Computed values

[PBE0@PBE] hexagonal zinc monoselenide, (11-20)-oriented surface, 6.0 Å film: calculated E_g = 4.06 eV [expt.: bulk ZnSe (wurtzite, P63mc): band gap 2.83 eV (300 K)]
[HSE06@PBE] monoclinic Al2B3P5 in Cm: calculated E_g = 1.28 eV
[DFT-PBE] MoS2 (moly disulfide), nanosheet: calculated E_g = 1.65 eV
[DFT-r2SCAN] monoclinic Bi4Sb2STe8 in C2/m, nanosheet, 1 layer: calculated E_g = 0.96 eV
[HSE06+D3(BJ)] orthorhombic CdHg2Te3 in Imm2, (010)-oriented surface, 6.9 Å film: calculated E_g = 1.74 eV
[DFT-PBEsol] hexagonal Mg2Sc in P6_3/mmc, (10-10)-oriented surface, 8.3 Å film: calculated E_g = 0.00 eV
[DFT-PBEsol] orthorhombic SiSn in Pmma: calculated E_g = 0.00 eV
[HSE06@PBE] rhombohedral Li2ZrMoO6 in R-3: calculated E_g = 3.99 eV
[DFT-PBEsol] cubic MnFePtGa in F-43m, (110)-oriented surface, 8.5 Å film: calculated E_g = 0.00 eV
[HSE06@PBE] monoclinic WMoS2Se2 in Cm, nanosheet, 2 layers: calculated E_g = 1.78 eV [expt.: WMoS2Se2 (alloy, P63/mmc): optical gap 1.74 eV (nanostructure, UV-Vis absorbance)]
[DFT (LDA)] BaAg2TiSe4 in I222, (001) surface, 4.2 Å film: calculated E_g = 1.50 eV
[HSE06@PBE] trigonal Al2AsSb in P3m1, (11-20)-oriented surface, 10.4 Å film: calculated E_g = 1.57 eV
[HSE06@PBE] KO3Cl phase II in R3m: calculated E_g = 6.73 eV [expt.: KO3Cl (P21/m): band gap 8.0 eV (reflection and photoemission yield spectra)]
[PW91] delafossite AgInO2 in R-3m: calculated E_g = 0.21 eV [expt.: band gap 2.05 eV (3-layer polytype, powder, diffuse reflectance)]
[HSE06@PBE] orthorhombic Sb2Se3 (diantimony triselenide) in Pnma, nanosheet, 2 layers: calculated E_g = 1.20 eV [expt.: bulk Sb2Se3 (Pnma): band gap 1.15 eV]
[HSE06@PBE] theta-aluminum(III) oxide, (100)-oriented surface, 11.5 Å film: calculated E_g = 6.14 eV [expt.: bulk Al2O3 (θ, C2/m): band gap 7.4 eV]